At the DFT (PBEsol) level, InAlPBi (R3m) (constrained to the InAlPSb lattice) shows a mean distance to the nearest neighbour of 2.474 Å and a mean distance from the Bi site to its 4 nearest neighbours of 2.700 Å. At the DFT (PBE) level, GaAlSb2 (R3m) shows an elastic Debye temperature of 263.4 K. When ZrO2 (monoclinic, P21/c) at ambient pressure is measured, the highest zone-centre phonon is 757 cm⁻¹ (highest Raman-active mode, Raman spectroscopy). According to rigid-ion Morse (force field), cubic ZrO2 (Fm-3m) (at 4 GPa) (remark: without LO-TO splitting) has a highest zone-center phonon frequency of 728 cm⁻¹. According to r²SCAN+D3(BJ), HfTiS4 (P-3m1) (-1% (0001) biaxial strain) has a lowest optical phonon at the zone centre (negative if imaginary) of 29.93 cm⁻¹. According to DFT (PBEsol), HfNbO4 (P21/m) has a density of 8.531 g/cm³, a mean distance to the nearest neighbour of 2.060 Å, a lattice constant a of 5.629 Å, a lattice constant b of 3.280 Å, a lattice constant c of 7.432 Å and a β of the conventional cell of 107.9 °. At the DFT (PBE) level, cubic double perovskite ScPb2SbO6 shows a volume of 13.6 Å³ per atom. According to DFT-LDA, 3R-MoS2 (R3m) (+2.25% shear strain between [0001] and [11-20]) has a calculated smallest direct gap of 1.829 eV. According to WC, GaAlO3 (R32) has a volume of 9.3 Å³ per atom. In experiments on unstrained TiO2 (phase not stated), the band gap is 3.12 eV (300 K). According to PBEsol0, TiO2 (I41/amd) (constrained to the HfO2 lattice) has a calculated band gap of 3.93 eV. According to rev-vdW-DF2, NiIrCl6 (C2) has a density of states within about 0.2 eV of the Fermi level of 0.635 states/eV per atom, a spin polarisation near the Fermi level of 83.49 % and a largest spin moment on one atom of 1.048 μB. At the HSE06@PBE level, α-PtO2 (P63mc) (uniaxially strained by -3% along [1-100], zero transverse strain) shows a calculated smallest direct gap of 3.426 eV. At the DFT-LDA level, Mo3ReS5Se3 (P3m1) (remark: doubtful: it includes the strain energy of another functional's geometry) shows a formation energy of -0.79 eV per atom. At the PET-MAD-S 1.6 (machine-learned potential) level, Pb4SSe3 (P4/mmm) (remark: doubtful: it includes the strain energy of another functional's geometry) shows a formation energy of -0.68 eV per atom. According to MACE-MPA-0 (machine-learned potential), LaLuAl2O6 (P4/mmm) (remark: without LO-TO splitting) has a highest zone-center phonon frequency of 803 cm⁻¹. According to PET-MAD-S 1.6 (machine-learned potential), Ge9C (R3m) (remark: without LO-TO splitting) has a highest zone-center phonon frequency of 634 cm⁻¹. At the DFT (PBEsol) level, Au3Ag2Sn (C2/m) (+2.4% equibiaxial strain in (001), other strain components zero) shows a density of states within about 0.2 eV of the Fermi level of 0.262 states/eV per atom and a mean in-plane stress, positive in tension of 5.855 GPa. At the PBE+U level, Gd6Pt13Ge4 (Im-3m) shows a formation energy of -0.93 eV per atom. According to DFT (PBE), Sc2Co3Ga10 (P4/mbm) has a volume of 15.4 Å³ per atom. According to DFT (PBEsol), YSc2GaN4 (Cm) (at 12 gigapascals) has a volume of 11.0 Å³ per atom. In experiments on AlCuO2 (P63/mmc) at ambient pressure, the volume is 9.99 Å³/atom (diffraction). According to DFT (PBEsol), 2H delafossite AlCuO2 (at 3 gigapascals) has a volume of 9.8 Å³ per atom. When BaFe2As2 (I4/mmm) is measured, a = 3.96, c = 12.99 Å (tetragonal, 298 K). According to DFT (PBE), tetragonal BaFe2As2 (remark: doubtful) has a lattice constant a of 3.964 Å, a lattice constant c of 12.58 Å, a density of 6.701 g/cm³, a mean distance to the nearest neighbour of 2.538 Å, a shortest distance from As to its first shell of neighbours of 2.320 Å and a longest distance from As to its first shell of neighbours of 2.320 Å. At the PET-OMAD-S (machine-learned potential) level, Ba2Zn3O5 (Immm) (at 4 gigapascals) shows a volume of 13.6 Å³ per atom. According to PET-OMAD-S (machine-learned potential), La3ScO6 (R-3) (-1% (11-20) biaxial strain) has a volume of 16.0 Å³ per atom. According to DFT (PBEsol), Mg2SO (P4/mmm) (-0.5% biaxial strain in the (001) plane) has a volume of 13.7 Å³ per atom.